Sr3Cr2O8 (R-3m): calculated and measured properties

Lattice constant c: calculated: PBE 20.27 Å; PBEsol 20.07 Å; RPBE 20.46 Å; PBE+D3 20.2 Å; r²SCAN+D4 20.13 Å; LDA 19.9 Å; r²SCAN+rVV10 20.14 Å; revPBE 20.41 Å; BLYP 20.38 Å; r²SCAN 20.18 Å; r²SCAN+D3 20.14 Å; revPBE+D3 20.24 Å | expt.: 20.221 Å (diffraction); 20.172 Å (trigonal R-3m, 300 K, powder XRD)
Lattice constant a: calculated: revPBE+D3 5.585 Å; r²SCAN+D4 5.547 Å; RPBE 5.734 Å; revPBE 5.706 Å; PBEsol 5.513 Å; r²SCAN 5.558 Å; BLYP 5.717 Å; PBE+D3 5.565 Å; r²SCAN+D3 5.53 Å; LDA 5.422 Å; r²SCAN+rVV10 5.521 Å; PBE 5.628 Å | expt.: 5.572 Å (trigonal R-3m, 300 K, powder XRD); 5.562 Å (trigonal R-3m, single crystal, earlier single-crystal diffraction)
Volume: calculated: HSEsol 13.4 Å³/atom; RPBE 14.94 Å³/atom; HSE06+D3 13.44 Å³/atom; PBE+D3 13.89 Å³/atom; PBE0 13.88 Å³/atom; r²SCAN 13.84 Å³/atom; HSE06 13.9 Å³/atom; r²SCAN0 13.63 Å³/atom; r²SCAN+D4 13.76 Å³/atom; PBEsol 13.57 Å³/atom; BLYP 14.79 Å³/atom; revPBE 14.76 Å³/atom; PBE 14.26 Å³/atom; LDA 12.99 Å³/atom | expt.: 13.89 Å³/atom (diffraction)